Computed values

Task: estimate the PET-OMat-S+D3(BJ) (machine-learned potential) result for WMoS4 (P-6m2) (+0.75% (0001) biaxial strain).
Answer: V/N 17.8 Å³/atom

Task: estimate the RPBE result for MgCdTe2 (P3m1).
Answer: V/N 36.5 Å³/atom

Q: What does PBEsol give for PbSiGe2 (P-4m2) (+1% (001) biaxial strain)?
A: The V/N is 26.1 Å³/atom.

Q: What does PBEsol give for MgZnO2 (P-3m1)?
A: The V/N is 9.5 Å³/atom.

Task: estimate the PBEsol result for PbHf3Se8 (Cmmm).
Answer: V/N 26.8 Å³/atom

Q: What does PBE give for RhNiAl2 (P4/mmm)?
A: The V/N is 12.9 Å³/atom.

Task: estimate the LDA result for CuAlO2 (P4mm).
Answer: V/N 10.1 Å³/atom
In the lab, CuAlO2 (R-3m) shows a volume of 10.04 Å³/atom (diffraction).

Q: What does PBEsol give for ZrSi3O8 (Fmm2)?
A: The V/N is 20.6 Å³/atom.

Task: estimate the PBE result for Sc2InAl2N5 (R-3m) (-3.6% (11-20) biaxial strain).
Answer: V/N 10.1 Å³/atom

Task: estimate the PBE+D3(BJ) result for Ga2SeS (P-6m2).
Answer: V/N 23.0 Å³/atom

Q: What does r2SCAN give for B1 HfC?
A: The V/N is 12.4 Å³/atom.

Task: estimate the r2SCAN result for Li3VS4 (P-43m).
Answer: V/N 26.1 Å³/atom

Q: What does GFN1-xTB (tight binding) give for TiSi5N8 (I-4)?
A: The V/N is 10.4 Å³/atom.

Q: What does PBEsol give for Ge2ZrSiO6 (Pmm2)?
A: The V/N is 12.1 Å³/atom.

Q: What does WC give for TaSbO5 (I4mm)?
A: The V/N is 18.8 Å³/atom.

Q: What does PET-OMat-S (machine-learned potential) give for NbAs2 (C2/m)?
A: The V/N is 18.6 Å³/atom.
As measured, it has a volume of 18.01 Å³/atom (295 K, diffraction).

Q: What does MS2 give for HfSnO4 (I4_1/a)?
A: The V/N is 11.1 Å³/atom.

Q: What does PBE give for ScGaO3 (R32) (P = 8 GPa)?
A: The V/N is 10.6 Å³/atom.

Task: estimate the MACE-MPA-0 (machine-learned potential) result for AlCu (R-3m).
Answer: V/N 13.9 Å³/atom
When AlCu (C2/m) is measured, the volume is 14.03 Å³/atom (diffraction).

Task: estimate the PBE result for SrCaTi2O6 (I-42m) (-3% (001) biaxial strain).
Answer: V/N 11.4 Å³/atom

Task: estimate the r2SCAN result for LaYPt4Ga4 (P4mm) (at 12 GPa).
Answer: V/N 17.5 Å³/atom

Task: estimate the PET-OMAD-S (machine-learned potential) result for BiInS2Te (Imm2) (P = 4 GPa).
Answer: V/N 25.2 Å³/atom

Q: What does PET-OMAD-S (machine-learned potential) give for CaLaSn6 (P4/mmm) (-1% (110) biaxial strain)?
A: The V/N is 25.9 Å³/atom.

Q: What does LDA give for LaLuO3 (R-3c)?
A: The V/N is 14.1 Å³/atom.

Task: estimate the BLYP result for RuPdNi2Ge4 (Pm) (+0.5% biaxial strain in the (001) plane).
Answer: V/N 16.1 Å³/atom

Task: estimate the PBEsol result for HgZnS2 (P3m1) (-1.2% biaxial strain in the (0001) plane).
Answer: V/N 21.9 Å³/atom

Task: estimate the PBEsol result for L10 NiFe (P4/mmm).
Answer: V/N 10.8 Å³/atom
Experiment gives it a volume of 11.49 Å³/atom (diffraction).

Task: estimate the PET-OMat-S (machine-learned potential) result for Hf4CN3 (Cmmm) (+1.5% uniaxial strain along [010]).
Answer: V/N 12.0 Å³/atom

Task: estimate the PET-OMat-S (machine-learned potential) result for Sr2InPS6 (Pmm2).
Answer: V/N 24.7 Å³/atom

Task: estimate the PBEsol result for K2NiF4-type K2CoF4 (I4/mmm).
Answer: V/N 15.1 Å³/atom

Task: estimate the PBEsol result for AsGa3N4 (P3m1).
Answer: V/N 12.4 Å³/atom

Task: estimate the LDA result for ScAlN2 (C2/m) (-0.8% (010) biaxial strain).
Answer: V/N 9.5 Å³/atom